Lattice constant a: calculated and measured

W2FeB2 (P4/mbm)
- calculated, DFT (r2SCAN): 5.757 Å
- calculated, DFT (PBEsol): 5.71 Å
- calculated, DFT (PBE): 5.761 Å
- measured: 5.69 Å

CeCr2CSi2 (P4/mmm)
- calculated, DFT (PBEsol): 3.941 Å
- calculated, DFT (r2SCAN): 3.97 Å
- measured: 4.014 Å (diffraction)
- measured: 4.019 Å (polycrystal, powder XRD)

CsFe2As2 (I4/mmm)
- calculated, DFT (PBEsol): 3.706 Å
- measured: 3.894 Å (single crystal, single-crystal diffraction)
- measured: 3.902 Å (tetragonal ThCr2Si2 type, single crystal, 300 K, four-circle X-ray diffraction)

Na2Mn2O3 (P43212)
- calculated, PBE+U: 6.49 Å
- measured: 6.42 Å (293 K, diffraction)

Li3Au (Fm-3m)
- calculated, DFT-LDA: 6.101 Å
- calculated, DFT (r2SCAN): 6.256 Å
- calculated, DFT (PBEsol): 6.219 Å
- measured: 6.302 Å (diffraction)

berlinite AlPO4 (P3121)
- calculated, DFT (PBE): 5.061 Å
- measured: 4.941 Å
- measured: 4.943 Å (berlinite)
- measured: 4.943 Å (berlinite, 293 K)

Co4Ta2O9 (P-3c1)
- calculated, PBE+U: 5.212 Å
- measured: 5.17 Å (trigonal buckled honeycomb, single crystal X-ray diffraction)
- measured: 5.172 Å (powder, 295 K, X-ray diffraction)
- measured: 5.181 Å (Nb2Mn4O9 type)

Th3P4-type La3Te4
- calculated, DFT (PBEsol): 9.525 Å
- calculated, hybrid DFT (HSE06): 9.631 Å
- calculated, DFT (r2SCAN): 9.716 Å
- measured: 9.634 Å (Th3P4 type)
- measured: 9.621 Å (Th3P4 type)
- measured: 9.626 Å (cubic Th3P4 type, 300 K, powder XRD Rietveld)
- measured: 9.628 Å (diffraction)